1. Ag2MgSiTe4 (I-42m), temperature: 300: derived from AMSET without the carriers' screening of phonons (r2SCAN's bands fitted to HSE06's, with spin-orbit coupling), and from the phonons' Boltzmann equation (r2SCAN+rVV10) peak figure of merit with electrons at 600 K for the lattice scaled from 300 K 0.71
2. BBeNO (P-6m2): r2SCAN+rVV10 energy of formation -2.09 eV/atom
3. Br6Sb2Sc6Se (P-31m): DFT-r2SCAN width of the hyperbolic range of photon energy 0.33 eV, chroma C* 13, lightness L* 46, redness a* 12, yellowness b* -5, least plasma energy over polarisations 0.34 eV
4. BIr3Sc (Pm-3m): Meep, on r2SCAN+rVV10 wire-grid extinction ratio at 365 nm 45.7 dB, wire-grid transmittance at 365 nm 61 %
5. CrF6Rh (R-3): r2SCAN+U density 4.80 g/cm³, energy above competing phases 15 meV/atom
6. ordered GaSb0.75As0.25 (I-42m): DFT-r2SCAN shear modulus 37 GPa, Young's modulus 92 GPa
7. CaLaO2 (R-3m): DFT-r2SCAN net moment 0.00 μB/atom
8. Au3Rb2 (Immm): phonons alone in r2SCAN, at 300 K mean free path of electrons at 300 K in r2SCAN 16.4 nm
9. HgS (Pnma), temperature: 300: derived from AMSET without the carriers' screening of phonons (r2SCAN's bands fitted to HSE06's, with spin-orbit coupling), and from the phonons' Boltzmann equation (r2SCAN+rVV10) peak figure of merit with electrons at 900 K for the lattice scaled from 300 K 1.54
10. NdO4Y (Cm), (010) slab: DFT-r2SCAN surface energy 1.31 J/m2
11. K4S2SeZn (P2_1), (001) slab: DFT-r2SCAN surface energy 0.29 J/m2
12. Bi2Nb2O12SrTi2 (P-4m2): DFT-r2SCAN density 6.62 g/cm³, energy above competing phases 220 meV/atom, cohesive energy 5.85 eV/atom, states at Fermi level 0.45 per eV per atom
13. O2Sn (Pbcn): DFT-HSE06 net moment 0.00 μB/atom
14. F3NO2Zn (P6_3/m), (10-10) slab: r2SCAN+rVV10 ionization energy 6.84 eV
15. CoSbSe (P213): DFT-r2SCAN electronic permittivity by r2SCAN 22.40
16. O3TiY (P1): r2SCAN+U largest atomic moment 0.37 μB, magnetisation 0.00 T, lead of parallel spins over the best other order -8 meV per magnetic atom; vs experiment: O3TiY (Pnma): ordered moment = 0.77 μB (powder, for Ti, low temperature, neutron diffraction); O3TiY (orthorhombic GdFeO3-type perovskite, Pnma): saturation moment per atom = 0.16 μB (single crystal, magnetometry)
17. LiMn9Ge8Te18 (Cmmm): DFT-r2SCAN net moment 0.13 μB/atom
18. ordered KIn0.5Ga0.5Sn2 (P2_12_12_1): r2SCAN's bands fitted to HSE06's (with spin-orbit coupling) band gap of the bands used, in HSE06 with spin-orbit coupling 0.82 eV
19. BaWON2 (Pna21): r2SCANh net moment 0.00 μB/atom
20. HgNiO2 (R-3m), temperature: 300, mass of: Hg, mass: 23.0: Boltzmann equation in r2SCAN+U, with Hg's mass set to 23 (remark: without scattering by spins) mean lattice thermal conductivity at 300 K by the Boltzmann equation in r2SCAN+U, with one element's mass changed 24.09 W/(m K), lattice thermal conductivity in its best direction at 300 K by the Boltzmann equation in r2SCAN+U, with one element's mass changed 28.31 W/(m K), lattice thermal conductivity in its worst direction at 300 K by the Boltzmann equation in r2SCAN+U, with one element's mass changed 21.98 W/(m K), ratio of the best direction's lattice thermal conductivity to the worst's at 300 K by the Boltzmann equation in r2SCAN+U, with one element's mass changed 1.29, mean lattice thermal conductivity with one isotope of each element at 300 K by the Boltzmann equation in r2SCAN+U, with one element's mass changed 24.53 W/(m K), lattice thermal conductivity along a at 300 K by the Boltzmann equation in r2SCAN+U, with one element's mass changed 21.98 W/(m K)
21. Ge13Te10S3 (R3), temperature: 300, bands: hse06, carriers: holes, doping: 19: phonons at Γ and the response to a field (r2SCAN+rVV10) static permittivity, as AMSET was given it 65.0, polar phonon's effective energy 20 meV
22. MoN (P-6m2): DFT-r2SCAN energy of formation -0.50 eV/atom; vs experiment: MoN (phase not stated): formation enthalpy = -17 kcal/mol
23. Ra3PbO (R-3): DFT-r2SCAN volume 41.1 Å³/atom
24. BaHfK3Nb6O21Rb3 (P1): DD-r2SCANH with spin-orbit coupling excess of the least direct gap over the band gap by DD-r2SCANH 0.16 eV
25. LaBiTh2O4 (P4/nmm): DFT-HSE06 volume 19.0 Å³/atom
26. RuP4 (P41212), temperature: 300: Boltzmann equation in PET-MAD, on a structure that the potential relaxed and DFT didn't mean lattice thermal conductivity at 300 K by the Boltzmann equation in a learned potential 16.49 W/(m K), lattice thermal conductivity in its best direction at 300 K by the Boltzmann equation in a learned potential 16.63 W/(m K), lattice thermal conductivity in its worst direction at 300 K by the Boltzmann equation in a learned potential 16.41 W/(m K), ratio of the best direction's lattice thermal conductivity to the worst's at 300 K by the Boltzmann equation in a learned potential 1.01, mean lattice thermal conductivity with one isotope of each element at 300 K by the Boltzmann equation in a learned potential 17.01 W/(m K), mean width of the phonons, as a share of their frequency, at 300 K by the Boltzmann equation in a learned potential 0.53 %
27. ZnIn (R-3m): r2SCAN+rVV10 volume 20.1 Å³/atom
28. Ba3Be4O17Pb2Ti4 (C2): DFT-r2SCAN volume 11.8 Å³/atom
29. BeP2Sn (P-4m2): HSE06 with spin-orbit coupling where it matters, over all directions mean electron mass 0.28 m_e
30. LiN8Ti6 (Fm-3m): DFT-r2SCAN density 4.70 g/cm³, energy above competing phases 183 meV/atom, cohesive energy 6.08 eV/atom, states at Fermi level 0.24 per eV per atom
31. Li4S8Ti3 (R-3m): r2SCAN, of the electrons alone, at long wavelengths birefringence 1.866, refractive index 3.923
32. Cd3Hg3K2Po4Te3 (P3): r2SCAN+rVV10 density 7.17 g/cm³, energy above competing phases 27 meV/atom, cohesive energy 2.14 eV/atom